Experimentally, Au (fcc, Fm-3m) has a mean surface energy of 1.4 J/m². With PBE+D3, we obtain for the (111) bcc Au surface (8.4 Å film) (remark: doubtful: it includes the strain energy of another functional's geometry) a surface energy per unit area of 1.6 J m-2.

With WC, we obtain for FeCo2Pt3 (space group C2/m) a N(E) within ~0.2 eV of EF of 1.109 states/eV per atom, a degree of spin polarisation around EF of -65.51 % and a highest spin magnetic moment among all atomic sites of 3.119 μ_B.

With r2SCAN+rVV10, we obtain for the (101) Ti4NbRu5 surface (space group P4/m) (5.6 Å film) a workfunction of 3.9 eV.

Calculations on SnPbZrTiO6 (space group Pmm2) with DFT (PBEsol) yield a formation energy of -2.4 eV per atom.

Calculations on the (100) surface of Y2BiO2 (space group I4/mmm) (7.8 Å film) with DFT (LDA) yield a workfunction of 3.6 eV.

As measured, Mg0.5Zn0.5O (alloy) has a band gap of 4.5 eV (film). Calculations on the (110) ordered Mg0.5Zn0.5O surface (space group P4/mmm) (8.5 Å film) with DFT (PBE) yield a calculated energy gap of 1.3 eV.

With DFT (PBEsol), we obtain for the (11-20) wurtzite BP surface (space group P6_3mc) (14.4 Å film) an ionization potential (IP) of 5.2 eV.

In experiments on GdNi5 (P6/mmm), the saturation moment per atom is 1.02 μB (CaCu5 type). With rSCAN, we obtain for GdNi5 (space group P6/mmm) a net magnetic moment μ of 1.5 μ_B/atom.

Calculations on tin substituting for molybdenum (site 1 of 2) in ordered Mo0.5W0.5N (space group P-6m2) (16.7% Sn) with DFT (r2SCAN) yield a mean distance between the dopant and its 6 nearest neighbours of 2.685 Å and a ΔV/V (per-atom volumes) of 4.694 %.

Calculations on gallium substituting for indium (site 2 of 2) in CuIn2Al3O8 (space group P1) (1 in 4) with DFT (r2SCAN) (remark: doubtful) yield a N(E) within ~0.4 eV of EF of 0.021 states/eV per atom.

Calculations on NbCo2Al (space group P4/mmm) with DFT (PBE) yield a Debye temperature derived from elastic moduli of 490.3 K.

With DFT (PBE), we obtain for a (010) film of Pt2GeSi (about 12 Å thick (on the ordered crystal's own axes)) a workfunction of 4.6 eV.

Calculations on a sheet of LuScO2Br2 (space group P4mm) (2 layers) with optB88-vdW (remark: doubtful) yield an ionization potential (IP) of 7.7 eV.

With RPBE, we obtain for the (010) surface of Rb2S (space group Pnma) (10.1 Å film) an ionization potential (IP) of 2.8 eV.

With DFT (PBEsol), we obtain for the (110) surface of HfSiO4 (space group I41/amd) (9.2 Å film) a calculated smallest direct gap of 4.561 eV.

Experimentally, SiO2 (P3221) has a volume of 12.54 Å³/atom (diffraction). With non-SCC DFTB (tight binding), we obtain for α-quartz SiO2 (space group P3_221) a mean atomic volume of 12 A^3/atom.